Simulation summary

K3SbSe3 in P213 by r2SCAN+rVV10 => formation energy per atom -1.1 eV per atom
monoclinic InVO4 in C2/m by r2SCAN meta-GGA => formation energy per atom -2.3 eV per atom
Ca3Mg6SnGeSi3 in P63 by r2SCAN meta-GGA => formation energy per atom -0.4 eV per atom
SrMgPF in P4/nmm, gap: HSE06, wavelength: 248, period: 100, width: 30, height: 150 by an index that was given by hand (remark: with an index that was given by hand) => wire grid polarizer transmission (248 nm) 41 %, index of refraction of the film at 248 nm 2.79, extinction coefficient κ of the film at a wavelength of 248 nm 1.60
Ca2CuTeO6 in P-1 by r2SCAN+U => magnetic moment 0.0 μ_B/atom
Ba2OsO6 in Fm-3m by r2SCAN meta-GGA => cell volume per atom 15 Å³ per atom
Li3Sc3Mo4S14 in P1 by r2SCAN with the gap of HSE06, with independent particles => largest principal refractive index at 1310 nm 3.13
Cd3ZnSe4 in P-43m, temperature: 300 by r2SCAN meta-GGA => κph ∥ c (300 K, BTE, r2SCAN) 5.58 W/mK
Na2Li2Zn15 in R-3m by r2SCAN meta-GGA => magnetic moment 0.0 μ_B/atom
Hf8Ti3Ta5Al12 in P6mm by r2SCAN, at 300 K with vibrations => vibrationally corrected r²SCAN volume at 300 K 17.79 Å³ per atom
Ba4SrFeSb2O12 in I4/mmm by r2SCAN+U => magnetic moment 0.3 μ_B/atom
YTc2 in Fd-3m by r2SCAN meta-GGA => formation energy per atom -0.1 eV per atom
α-Mg3Sb2 by optB86b-vdW => ρ_calc 4.02 g/cc, energy above the convex hull of competing phases -72 meV atom⁻¹; vs experiment: density 3.99 g/cm³ (hexagonal, 298 K)
GaSi2PO2N4 in P1, temperature: 300 by Boltzmann equation in r2SCAN => isotropic average of the lattice thermal conductivity tensor at 300 K (Boltzmann transport, r2SCAN meta-GGA) 45.69 W/mK, lattice thermal conductivity along the least conductive direction at 300 K (r2SCAN) 38.4 W/mK, lattice thermal conductivity anisotropy ratio κ_max/κ_min at 300 K (BTE, r2SCAN) 1.31, mean ratio of phonon line width to phonon frequency at 300 K (DFT-BTE, r2SCAN) 0.54 %, off-diagonal share of the lattice thermal conductivity at 300 K from r2SCAN Boltzmann transport 0.21 %
MnTiO4 in Cmmm by r2SCAN, with HSE06's ε∞ => highest zone-centre vibrational frequency including the LO shift 840 cm^-1, Δn(0) 4.21
LiCaMgPTe in P3m1 by r2SCAN meta-GGA => formation energy per atom -1.3 eV per atom
BaAl4 in I4/mmm by r2SCAN meta-GGA => cell volume per atom 24 Å³ per atom
TlBiSe2 in P63/mmc by r2SCAN+rVV10 => bulk modulus B 43 GPa; vs experiment: TlBiSe2 (R-3m): bulk modulus 35.1 GPa (powder, equation of state under pressure)
PtHf5Sn6S24 in P-31m by rev-vdW-DF2 => cell volume per atom 23 Å³ per atom
Mg2BeB2C in P-6m2 by r2SCAN meta-GGA => cell volume per atom 10 Å³ per atom
Sr8Al4TaNb3O24 in Pm-3m by HSE06 hybrid DFT => formation energy per atom -3.1 eV per atom
Cs2CdGeTe4 in I-42m, (110) surface by r2SCAN+rVV10 => specific surface energy 0.3 J/m2
MgZnS2 in Pna21 by HSE06 hybrid DFT => κph at 300 K along the most thermally conductive direction, from the BTE at the HSE06 level 13.43 W/mK
Cs5Ta2Nb3O10F10 in I4/m by a symmetry test for piezoelectricity => maximum piezoelectric energy-harvesting FOM (e31,f)²/(ε_0ε_r) 0.0 GPa, hydrostatic piezoelectric coefficient dh 0.0 pC/N, highest piezoelectric charge constant in shear 0.0 pC/N, highest piezoelectric coupling k² for thickness-shear vibration 0.0 %
HfPt2 in Fm-3m by HSE06 hybrid DFT => calculated VBM–CBM gap 0.0 eV
YTe2Se in Cmcm by r2SCAN, from the Fermi surface => mean plasma energy ħω_p 6.64 eV
Ni3B2O6 in Pnnm, temperature: 300, grain: 20 by Boltzmann equation in PET-OMat, on a structure that the potential relaxed and DFT didn't => relative coherence contribution to the lattice thermal conductivity at 300 K (BTE, machine-learned potential) 3.81 %, relative weight of the four-phonon channel in the scattering of phonons that carry heat, from MLIP-based Boltzmann transport at 300 K 4.0 %, MFP below which phonons contribute 50% of κ_lat at 300 K (ML potential, BTE) 40.1 nm, lattice contribution to the a-axis thermal conductivity at 300 K (MLFF + BTE) 10.08 W/mK, lattice thermal conductivity along the b axis at 300 K from the Boltzmann transport equation with a machine-learning potential 9.09 W/mK, c-axis κ_lat at 300 K from Boltzmann transport with a machine-learned force field 9.01 W/mK
WNiB in Pnma by GGA-PBEsol => modulus of elasticity in shear 176 GPa, Young's modulus (Y) 449 GPa
Cs2PbGe in I41cd by r2SCAN meta-GGA => formation energy per atom -0.3 eV per atom
SnGeS2 in Pmn21, (021) surface by r2SCAN+rVV10 => specific surface energy 0.4 J/m2
K2HgZn2SiTe6 in C2/c, temperature: 300 by Boltzmann equation in PET-MAD, on a structure that the potential relaxed and DFT didn't => directionally averaged lattice contribution to the thermal conductivity at 300 K (MLFF + BTE) 0.30 W/mK, phonon thermal conductivity in the direction of highest conductivity at 300 K from Boltzmann transport calculations with an ML potential 0.35 W/mK, κL along the lowest-κ direction at 300 K (MLIP, BTE) 0.21 W/mK, MLIP-based Boltzmann-transport lattice thermal conductivity anisotropy (highest/lowest direction) at 300 K 1.69, average lattice thermal conductivity without isotope scattering at 300 K from the Boltzmann transport equation with a machine-learned interatomic potential 0.31 W/mK, phonon ⟨Γ/ω⟩ at 300 K (MLIP, BTE) 5.71 %
Li2ScZrSb8O15N in C2 by r2SCAN+rVV10 => bulk modulus B 50 GPa